First-principles data

Formula, Space group, System, experiment, Method, Result
1T-TaSe2, -, -, TaSe2 (P63/mmc): volume 21.75 Å³/atom (diffraction), HSE06+D3(BJ), cell volume per atom 20.2 Å³/atom
RaAlInTe4, I222, -1.2% uniaxial strain along [100], -, PET-MAD-S 1.6 (machine-learned potential), lowest optical phonon frequency at Γ (imaginary shown as negative) 19.34 1/cm
rhombohedral BaTiO3, R3m, +2.4% biaxial strain in the (0001) plane, -, PBEsol, "E_strain 13.88 meV per atom; average in-plane normal stress (+ tensile, − compressive) 6.860 GPa"
MgBi2F12, P-1, -, -, LDA, cell volume per atom 12.3 Å³/atom
Mg3PCl3, Pm, -, -, r2SCAN, cell volume per atom 27.3 Å³/atom
PbCdSe2, R-3m, +2% uniaxial strain along [0001], -, r²SCANh, calculated smallest valence-to-conduction band gap at the same k-point 1.598 eV
MgHgS2, I-42d, -, -, MACE-MPA-0 (machine-learned potential), B_0 52 GPa
Cu3PdNi4, R-3m, -, -, r2SCAN, cell volume per atom 11.5 Å³/atom
InAl3N4, Pm, -, -, HSE06+BSE, index of refraction n at a wavelength of 589 nm accounting for electron-hole attraction 2.316
Hf2TiGeO8, C222, fixed Hf2SnGeO8 cell, -, evGW0@PBEsol, calculated smallest valence-to-conduction band gap at the same k-point 5.455 eV
delafossite AgAlO2, R-3m, under an applied pressure of 12 GPa, AgAlO2 (P63/mmc) at ambient pressure: volume 11.09 Å³/atom (diffraction), LDA, cell volume per atom 10.1 Å³/atom
In5AlGa2N8, Cm, -, -, HISS, cell volume per atom 13.4 Å³/atom